| Formula | Space group | System | Theory | Remark | Computed electronic band gap [eV] | expt. |
|---|---|---|---|---|---|---|
| Nb2W3Co4 | P-3m1 | - | HSE12s | - | 0.0 | - |
| Pd2Te2SeS | Pm | - | HSE06 | - | 0.0 | - |
| MnGa2Se4 | I-4 | - | B3LYP | - | 2.5 | band gap 2.5 eV (single crystal, 298 K, optical absorption edge) |
| InAl2NP2 | I-4m2 | -3% uniaxial strain along [001] | r²SCAN | - | 0.9 | - |
| MgCdSn2P2As2 | P1 | - | TASK | - | 1.5 | - |
| C5Sb4 | R3c | - | HSE06+D3(BJ) | - | 0.2 | - |
| Ga2AlP2As | Imm2 | - | LDA | - | 1.4 | - |
| Na2In3Cl5 | C2/m | - | r²SCAN | doubtful: two programs disagree under PBEsol | 2.0 | - |
| NiB | Cmcm | - | HSEsol | - | 0.0 | band gap 0 eV (metallic, no gap) |
| In2GaBAs4 | Pmm2 | - | HSE06 | - | 0.5 | - |
| Li2SrCaSb2 | P-3m1 | - | QSGW | - | 1.5 | - |
| Zr2RuRh | Fm-3m | - | r²SCAN | - | 0.0 | - |
| Ge3Si5C8 | P3m1 | - | SCAN | - | 1.8 | - |
| In2GaAl2As5 | R3m | lattice fixed to that of In2GaAl2P5 | rVV10 | - | 0.5 | - |
| BaNi2Ga2 | I4/mmm | - | HSE06 | - | 0.0 | - |
| MgCN2 | R-3m | - | HSE06 | - | 5.1 | - |
| Sc3VO4Br4 | Fmm2 | under an applied pressure of 3 GPa | DD-RSH-CAM | - | 4.8 | - |
| Zn3Si | Cmmm | - | WC | - | 0.0 | - |
| WPt4Al3 | P4/mmm | - | HSE06 | - | 0.0 | - |
| Ca2TlIO6 | R3 | - | BLYP | - | 2.7 | - |
| ordered In0.25Al0.75P | Amm2 | - | M11 | - | 6.2 | - |
| ordered In0.5Al0.5Se | Cc | - | GW (G0W0 from HSE06) | - | 2.2 | - |
| rhombohedral WS2 | - | uniaxial strain ε = -2.4% along [1-100] | SCAN | - | 1.3 | unstrained WS2 (3R, R3m): optical gap 2.07 eV |
| Ti3AgN2 | P6_3/mmc | - | HSE06 | - | 0.0 | - |
| Li3AgCl4 | I-42m | - | HISS | - | 5.9 | - |
| KHI2 | R-3m | - | HSE06 | - | 4.7 | - |
| fergusonite LuTaO4 | C2/c | uniaxial strain ε = -1% along [001] | HISS | - | 6.6 | - |
| Sr2La2Ag2SeS5 | Cm | - | HSE06 | - | 2.0 | - |
| ordered Ga0.2Al0.8As | I-4m2 | - | SCAN0 | - | 2.8 | - |
| Mg2SiO4 | I-42d | under an applied pressure of 3 GPa | HSE06 | - | 6.8 | Mg2SiO4 (forsterite, Pnma) at ambient pressure: band gap 8.7 eV (300 K, normal-incidence specular reflectance) |
| NaAlSnTe4 | I-4 | - | LDA | - | 1.0 | - |
| HfAlSi | P3212 | - | HSE06 | - | 0.0 | - |